{"formula": "Cu3Al3SiSe8", "sg": "P-4", "xc": "PBEsol", "heat of formation [eV atom⁻¹]": -0.6}
{"formula": "Ca4NPSe", "sg": "Cmcm", "xc": "r2SCAN+D4", "ε∞ (isotropic average)": 6.370, "n∞ (orientational average)": 2.524}
{"formula": "GdScCu2O2Te2", "sg": "P4mm", "xc": "MACE-MPA-0 (machine-learned potential)", "heat of formation [eV atom⁻¹]": -1.8}
{"formula": "MnNi2Ga", "sg": "P4/mmm", "xc": "SevenNet-0 (machine-learned potential)", "remark": "doubtful: it relaxed to a cell whose proportions differ from the given one's by over 8%", "heat of formation [eV atom⁻¹]": -0.3, "experiment": "MnNi2Ga (Fm-3m): formation enthalpy = -119 kJ/mol, or -0.309 eV per atom (give or take 0.04, by high-temperature direct reaction calorimetry)"}
{"formula": "NbCo2Ti", "sg": "Fm-3m", "xc": "PBEsol", "average volume per atom [A^3/atom]": 13}
{"formula": "TaNbV3", "sg": "Cm", "xc": "PET-MAD-S 1.6 (machine-learned potential)", "transverse acoustic velocity vT in polycrystalline form [km s⁻¹]": 1.797, "ΘD (elastic) [K]": 242.9}
{"formula": "Ga3AlN2As2", "sg": "R3m", "xc": "r2SCAN+rVV10", "average volume per atom [A^3/atom]": 16}
{"formula": "BiPO4", "sg": "Cmcm", "xc": "PBEsol", "Voigt–Reuss–Hill shear modulus [GPa]": 34.39, "Young's modulus (Voigt–Reuss–Hill average) [GPa]": 90.63, "ν (Hill average)": 0.318, "longitudinal wave speed cL in a polycrystal [km s⁻¹]": 4.511, "transverse acoustic velocity vT in polycrystalline form [km s⁻¹]": 2.332}
{"formula": "MnGa", "sg": "P213", "case": "10 GPa", "xc": "PBEsol", "average volume per atom [A^3/atom]": 12}
{"formula": "Hf4TaW3Si4", "sg": "I-42m", "xc": "PET-OMat-S (machine-learned potential)", "Voigt–Reuss–Hill shear modulus [GPa]": 57.42, "Young's modulus (Voigt–Reuss–Hill average) [GPa]": 156.3, "ω_max(Γ) of the simulation cell [1/cm]": 367.0, "ν (Hill average)": 0.361, "longitudinal wave speed cL in a polycrystal [km s⁻¹]": 4.593, "transverse acoustic velocity vT in polycrystalline form [km s⁻¹]": 2.144}
{"formula": "chalcopyrite AgAlSe2", "xc": "PBEsol", "B0 [GPa]": 62}
{"formula": "Y2Sc2AlN5", "sg": "R-3m", "xc": "r2SCAN+rVV10", "reciprocal of the direction-averaged inverse hole effective mass [m0]": 0.412}